{"formula": "ordered Ge0.5Sn0.5C", "sg": "R3m", "xc": "PBEsol", "electronic density of states near the Fermi level (within about 0.2 eV) [states/eV per atom]": 0.062}
{"formula": "(110)-oriented chalcopyrite ZnSnAs2 surface", "sg": "I-42d", "case": "d_slab = 8.3 Å", "xc": "HSE06", "EA [eV]": 4.17}
{"formula": "3C-SiC", "sg": "F-43m", "xc": "GW (G0W0 from PBE)", "calculated energy band gap [eV]": 2.21, "experimental value": "band gap 2.39 eV (cubic, 300 K)"}
{"formula": "Ca10ZnCdO12", "sg": "C2/m", "xc": "PBE", "remark": "doubtful", "hole effective mass (harmonic mean over directions) [mₑ]": 1.463}
{"formula": "cubic Laves phase SrPd2", "sg": "Fd-3m", "case": "Ag at the Pd position, 1/16 substitution", "xc": "PBEsol", "energy of substitution [eV]": 0.49}
{"formula": "(110)-oriented Fe2PtNi3 surface", "sg": "P4/mmm", "case": "d_slab = 7.3 Å", "xc": "WC", "electronic density of states near the Fermi level (within about 0.2 eV) [states/eV per atom]": 1.094, "spin polarisation of the electronic states near the Fermi level [%]": -65.69, "max. atomic spin moment ms [Bohr magnetons]": 3.071}
{"formula": "(11-20)-oriented WC-type MoN surface", "case": "d_slab = 10.0 Å", "xc": "LDA", "electronic density of states near the Fermi level (within about 0.2 eV) [states/eV per atom]": 0.560}
{"formula": "(110)-oriented anatase-type SnO2 surface", "sg": "I41/amd", "case": "d_slab = 7.1 Å", "xc": "PBE", "remark": "doubtful: it includes the strain energy of another functional's geometry", "surface energy σ [J/m²]": 1.36}
{"formula": "Bh CoPt", "sg": "P-6m2", "xc": "PET-OMat-S (machine-learned potential)", "enthalpy of formation [eV atom⁻¹]": -0.03, "experimental value": "CoPt (P4/mmm): formation enthalpy -25 kJ/mol (thermochemical compilation)"}
{"formula": "WMo2C3", "sg": "P-6m2", "case": "neutral N interstitial, 24-atom supercell", "xc": "PBEsol", "maximum host-atom displacement Δr_max [Å]": 0.620}
{"formula": "RbTiPBr2", "sg": "P-6m2", "case": "neutral Br antisite on the P site, 35-atom supercell", "xc": "r2SCAN", "electronic density of states near the Fermi level (within about 0.4 eV) [states/eV per atom]": 0.222}
{"formula": "Mg3STe2", "sg": "C2/m", "xc": "r2SCAN", "average volume per atom [Å^3/atom]": 23.3}
{"formula": "Si8CGe7", "sg": "P1", "case": "neutral Si vacancy (site 4 of 4), 32-atom supercell", "xc": "optB88-vdW", "calculated HOMO-LUMO gap [eV]": 0.000}
{"formula": "Hf3S5Se", "case": "two-dimensional crystal", "xc": "HSE06", "ionization potential (IP) [eV]": 6.72}
{"formula": "SnGeSi", "sg": "P3m1", "xc": "r2SCAN", "average volume per atom [Å^3/atom]": 25.7}
{"formula": "NbS2", "sg": "R-3m", "case": "sheet, 2 layers", "xc": "PBE+D3(BJ)", "electronic density of states near the Fermi level (within about 0.2 eV) [states/eV per atom]": 0.579}
{"formula": "ordered Si0.5Ge0.25Sn0.25", "sg": "R3m", "case": "Bi at the Sn position, 1/7 substitution", "xc": "PBE", "energy of substitution [eV]": 0.99}
{"formula": "Ge3Si", "sg": "R3m", "case": "(11-20) surface, 7.9 Å film, hydrogen-capped", "xc": "HSE06@PBE", "calculated energy band gap [eV]": 1.78}
{"formula": "Pb3HfZrTiO9", "sg": "Cm", "xc": "r2SCAN", "remark": "doubtful: it includes the strain energy of another functional's geometry", "enthalpy of formation [eV atom⁻¹]": -2.65}
{"formula": "InGaAsBi", "sg": "Pmm2", "case": "neutral Bi vacancy, biaxial ε∥ = +2.4% on (100) ≡ {100}_tet, 32 atoms/cell", "xc": "PBE", "electronic density of states near the Fermi level (within about 0.4 eV) [states/eV per atom]": 0.210}
{"formula": "(111)-oriented Zr surface", "sg": "Fm-3m", "case": "d_slab = 12.9 Å", "xc": "PBEsol", "surface energy σ [J/m²]": 1.66, "experimental value": "Zr (α (hcp), P63/mmc): mean surface energy 1.9 J/m²"}
{"formula": "(010)-oriented Ti2CN surface", "sg": "Cmmm", "case": "d_slab = 4.2 Å", "xc": "PBEsol", "surface energy σ [J/m²]": 1.81}
{"formula": "Ti", "sg": "P6/mmm", "xc": "spline MEAM (force field)", "average volume per atom [Å^3/atom]": 17.2, "experimental value": "Ti (P63/mmc): volume 17.66 Å³/atom (diffraction)"}
{"formula": "(100)-oriented rutile VO2 surface", "case": "d_slab = 11.3 Å", "xc": "r2SCAN+rVV10", "magnetic moment [Bohr magnetons per atom]": 0.33}
{"formula": "2H-VS2", "sg": "P63/mmc", "case": "two-dimensional crystal, 4-layer stack", "xc": "PBE+D3(BJ)", "⟨dNN⟩ [Å]": 2.347, "thickness between the outermost atoms [Å]": 20.54, "avg. interlayer spacing [Å]": 5.848}
{"formula": "(001)-oriented CrB-type ZrNi surface", "case": "d_slab = 12.2 Å", "xc": "PBEsol", "work function [eV]": 3.33}
{"formula": "vacancy-ordered double perovskite Cs2MoCl6", "sg": "Fm-3m", "xc": "r2SCAN", "electronic density of states near the Fermi level (within about 0.2 eV) [states/eV per atom]": 0.770, "spin polarisation of the electronic states near the Fermi level [%]": 100, "max. atomic spin moment ms [Bohr magnetons]": 1.421}
{"formula": "ordered Cs0.25K0.75F", "sg": "Pm-3m", "xc": "rSCAN", "remark": "doubtful: it includes the strain energy of another functional's geometry", "enthalpy of formation [eV atom⁻¹]": -2.83}
{"formula": "CsRbNi2Cl6", "sg": "P-6m2", "xc": "r2SCAN", "remark": "doubtful", "hole effective mass (harmonic mean over directions) [mₑ]": 1.545}
{"formula": "(110)-oriented C49-TiSi2 surface", "case": "d_slab = 10.3 Å", "xc": "PET-OMat-S (machine-learned potential)", "surface energy σ [J/m²]": 1.81}
{"formula": "WMoN2", "sg": "P3m1", "case": "neutral C interstitial, 36-atom cell, from the pure elements", "xc": "rev-vdW-DF2", "remark": "doubtful: it includes the strain energy of another functional's geometry", "formation energy E_f [eV]": 1.14}
{"formula": "ordered Si0.5Ge2.5N4", "sg": "I-4", "case": "S at the N position (next to 2 Ge and 1 Si), 6.25% S doping", "xc": "LDA", "calculated largest spacing between adjacent energy levels near the Fermi level [eV]": 1.396, "calculated HOMO-LUMO gap [eV]": 0.000}